Calculated properties

Task: estimate the DFT-r2SCAN result for V₂PN (P6₃/mmc, No. 194).
Answer: cell volume per atom 11.0 Å³ per atom

Task: estimate the DFT-r2SCAN result for SrOBr₂ (R3m, No. 160).
Answer: cell volume per atom 28.7 Å³ per atom

Task: estimate the r2SCAN+rVV10 result for Ge₃SbTe₄I (P3m1, No. 156).
Answer: cell volume per atom 30.3 Å³ per atom

Task: estimate the DFT-r2SCAN result for SnPO₃F (R3, No. 146).
Answer: cell volume per atom 17.7 Å³ per atom
As measured, SnPO3F (P21/c) has a volume of 14.88 Å³/atom (diffraction).

Q: What does DFT-PBE give for Ru₃Rh₃Sn₂B (P6̄2m, No. 189)?
A: The cell volume per atom is 14.7 Å³ per atom.

Task: estimate the DFT-r2SCAN result for Cs4PbSF4 (Cm).
Answer: cell volume per atom 28.7 Å³ per atom

Q: What does DFT-r2SCAN give for Cr₂Ti₂CN₃ (I4/mmm, No. 139)?
A: The cell volume per atom is 9.3 Å³ per atom.

Q: What does rev-vdW-DF2 give for NH₄In₂I₃ (P3m1, No. 156)?
A: The cell volume per atom is 22.6 Å³ per atom.

Task: estimate the DFT-PBEsol result for BaAl (Cmcm, No. 63).
Answer: cell volume per atom 35.7 Å³ per atom

Q: What does DFT-PBEsol give for Ta₂CAs (P6₃/mmc, No. 194)?
A: The cell volume per atom is 13.9 Å³ per atom.

Task: estimate the r2SCAN+rVV10 result for MgBrCl (P3m1, No. 156).
Answer: cell volume per atom 24.3 Å³ per atom

Q: What does DFT-r2SCAN give for Cs₃AgO₂ (P4₂/mnm, No. 136)?
A: The cell volume per atom is 29.1 Å³ per atom.

Task: estimate the DFT-r2SCAN result for RbAlTiO₄ (Cm, No. 8).
Answer: cell volume per atom 18.4 Å³ per atom

Q: What does r2SCAN+rVV10 give for NaTlCO₃ (C2/m, No. 12)?
A: The cell volume per atom is 13.7 Å³ per atom.

Task: estimate the DFT-r2SCAN result for BaTeO₂F₄ (Cm, No. 8).
Answer: cell volume per atom 15.1 Å³ per atom

Q: What does r2SCAN+rVV10 give for CsNaSe (P6₃/mmc, No. 194)?
A: The cell volume per atom is 34.8 Å³ per atom.
Measurements on CsNaSe (P4/nmm) find a volume of 33.56 Å³/atom (diffraction).

Q: What does r2SCAN+rVV10 give for Sr₂(CN₂)F₂ (P3̄m1, No. 164)?
A: The cell volume per atom is 16.6 Å³ per atom.

Task: estimate the r2SCAN+rVV10 result for ZrNHCl2 (Pnma).
Answer: cell volume per atom 18.8 Å³ per atom

Task: estimate the DFT-PBEsol result for YV₃B₂ (P6/mmm, No. 191).
Answer: cell volume per atom 13.0 Å³ per atom

Task: estimate the DFT-r2SCAN result for LiNbMoO₆ (R3, No. 146).
Answer: cell volume per atom 11.7 Å³ per atom

Task: estimate the DFT-r2SCAN result for Pd3Po2 (R32).
Answer: cell volume per atom 23.1 Å³ per atom

Q: What does r2SCAN+rVV10 give for Sn₅SiO₄(PO₄)₂ (Cc, No. 9)?
A: The cell volume per atom is 16.2 Å³ per atom.

Q: What does DFT-r2SCAN give for LiSbS₂ (Cc, No. 9)?
A: The cell volume per atom is 21.9 Å³ per atom.

Q: What does DFT-HSE06 give for ZnGeAsP (P2, No. 3)?
A: The cell volume per atom is 21.4 Å³ per atom.